Computed values

At the r2SCAN level, Hg2Mn3Se4Te (Imm2) shows an E_form of -0.59 eV/atom.
According to PET-OMat-S (machine-learned potential), KCN (R3m) has an E_form of -0.31 eV/atom. Measurements on KCN (Fm-3m) find a formation enthalpy of -113 kJ/mol (298 K).
At the HSE06 level, Sr2Ca2Sb2Te (I4/mmm) shows a calculated Eg of 1.03 eV.
According to r2SCAN, K2Ni2O3 (P4_32_12) has a max. atomic spin moment ms of 1.550 μB.
According to r2SCAN, MgTiF6 (P-31c) has an E_form of -3.77 eV/atom.
According to r²SCAN+rVV10, IrAlCl6 (C2/m) (at the lattice parameters of CoAlCl6) has an average distance from each atom to its closest neighbor of 2.314 Å and a ⟨d⟩ from the Ir site to its 6 NNs of 2.341 Å.
At the PET-MAD-S 1.6+D3(BJ) (machine-learned potential) level, C6H3I3 (P2_12_12_1) (P = 4.5 GPa) shows a wavenumber of the lowest-lying optical phonon at the Brillouin zone centre (negative if imaginary) of 36.77 cm-1.
At the PBEsol level, Li2MnCl4 (I-4) (↑↑ spin arrangement) shows a lattice parameter along the a axis of 5.426 Å, a cell parameter along the c axis of 11.00 Å, a mass per unit volume of 2.160 g/cm3 and an average distance from each atom to its closest neighbor of 2.340 Å.
According to PBEsol, Zn2InSb2 (Fmm2) has a calculated Eg of 0.00 eV.
According to HSE06, Li2MgI4 (Cmmm) has a calculated Eg of 4.41 eV.
According to vdW-DF-cx, chalcopyrite-type CuPN2 (-2.4% [001] uniaxial strain) has a calculated Eg of 1.83 eV.
According to PBEsol, Fe3Co3Pt2 (P4mm) (remark: doubtful) has a magnetocrystalline anisotropy energy E_MCA (positive favors an easy axis) of 0.061 meV atom⁻¹ and a MCA energy density (+ easy axis, − easy plane) of 0.816 MJ/m³.
At the PBEsol level, CoIn (C2/m) shows an atomic volume of 16.1 Å³/atom.
According to PBEsol, chalcopyrite CuBSe2 has a directionally averaged hole effective mass (harmonic mean) of 0.338 mₑ and a 50th-percentile optical transition energy of 4.460 eV.
At the SCAN level, Al4B3P3As4 (R3m) (-0.75% [0001] uniaxial strain) shows a calculated min. direct gap of 0.833 eV.
According to MACE-MPA-0 (machine-learned potential), LiLa2AgO2Se2 (P-4m2) has a stiffness matrix element C44 of 28.31 GPa, an isotropic Poisson ratio (VRH) of 0.294, a longitudinal wave velocity of the polycrystalline aggregate of 4.307 km/s, a polycrystalline transverse sound velocity of 2.326 km/s and a ΘD (elastic) of 286.6 K.
According to PBEsol, W (Pm-3n) has an atomic volume of 15.9 Å³/atom. Measurements on it find a volume of 16.42 Å³/atom (diffraction).
At the LDA level, hcp Ni shows a net magnetization of 0.58 μB/atom. Experimentally, Ni (fcc, Fm-3m) has a saturation moment per atom of 0.61 μB (298 K).
At the r2SCAN level, Pb2B2SiO7 (P-42_1m) (at the lattice parameters of Ca2B2SiO7) shows a directionally averaged hole effective mass (harmonic mean) of 5.513 mₑ.
At the r2SCAN level, V2Mn2C3 (C2/m) shows a net magnetization of 0.80 μB/atom.
According to PBEsol, Ni7Cu2 (P-62m) has a net magnetization of 0.40 μB/atom.
At the PBEsol level, Ta6Al7 (R-3m) (-1% [11-20] uniaxial strain) shows an atomic volume of 15.8 Å³/atom.
At the r2SCAN level, Pb4Hf3O10 (I4/mmm) (at the lattice parameters of Ba4Hf3O10) shows a calculated Eg of 2.53 eV.
According to HSE06, GaPbBi2 (Fm-3m) (at the lattice parameters of GaSnBi2) (remark: doubtful) has a DOS near EF (about ±0.2 eV) of 0.548 states/eV per atom and a ⟨vF⟩ of 11.21 10⁵ m/s.